DFT results

the (100) NpRu₂Si₂ surface in I4/mmm (8.2 Å thick) was studied in LDA (remark: doubtful: the result may have an error that comes from the set-up or the analysis), where its highest spin moment of any atom equals 3.374 Bohr magnetons.
Measurements on PVO4 (Cmcm) find an ordered moment of 0.8 μB (for V, 2 K, neutron powder diffraction). orthorhombic PVO₄ in Cmcm was studied in vdW-DF2 (remark: not the ground state), where its highest spin moment of any atom equals 1.838 Bohr magnetons.
Within r2SCANh, a neutral In-on-As antisite in InAlAsSb in P3m1 (36-atom cell) is found to have a highest spin moment of any atom of 0.267 Bohr magnetons.
TiMn2O6 in P-31m was studied in LDA (remark: not the ground state), where its highest spin moment of any atom equals 2.792 Bohr magnetons.
Sr_Rb in Rb₂AsH in Cmcm (site fraction 1/16) was studied in HSE, where its highest spin moment of any atom equals 0.009 Bohr magnetons.
Within r²SCAN, PtNi₃O₆ in R3 is found to have a highest spin moment of any atom of 1.606 Bohr magnetons.
In the lab, NiCl2 (CdCl2 type, R-3m) shows an ordered moment of 2.11 μB (for Ni). NiCl₂ in P6₃mc was studied in rVV10, where its highest spin moment of any atom equals 1.488 Bohr magnetons.
Within SCAN+rVV10, ZrTiMoO6 in P1 is found to have a highest spin moment of any atom of 1.564 Bohr magnetons.
Within HSE, the (100) surface of KNa2CrO4 in I-42m (5.7 Å film) is found to have a highest spin moment of any atom of 0.836 Bohr magnetons.
Neutral V_Fr in Fr₂AgInCl₆ in Fm3̄m (40 atoms per supercell) was studied in r²SCAN, where its highest spin moment of any atom equals 0.106 Bohr magnetons.
Within GGA-PBEsol, the (10-10) surface of Y2Fe3Si in P63/mmc (13.2 Å film) (remark: doubtful: the result may have an error that comes from the set-up or the analysis) is found to have a highest spin moment of any atom of 2.081 Bohr magnetons.
In experiments on GeCu2O4 (I41/amd), the ordered moment is 0.89 μB (for Cu, 2 K, neutron powder diffraction). Within BEEF-vdW, spinel GeCu2O4 in I41/amd is found to have a highest spin moment of any atom of 0.581 Bohr magnetons.
Within r²SCAN, the (110) surface of Cs2RuCl6 in Fm-3m (3.6 Å film) is found to have a highest spin moment of any atom of 1.470 Bohr magnetons.
Mn substituting for Mg in wolframite-type MgWO4 in P2/c (1 in 4) was studied in r2SCAN+rVV10 (remark: doubtful: differences from other cells or methods may come from unequal k-meshes, smearings or other settings), where its highest spin moment of any atom equals 4.233 Bohr magnetons.
Within GGA-PBEsol, substitutional vanadium on the germanium site in LT-TiPtGe (25% V substitution) is found to have a highest spin moment of any atom of 1.086 Bohr magnetons.
the (112̄0) CrAlF₆ surface in R3̄ (5.0 Å thick) was studied in PBEsol+SOC, where its highest spin moment of any atom equals 2.749 Bohr magnetons and its magnitude of the largest atomic orbital magnetic moment equals 0.035 Bohr magnetons.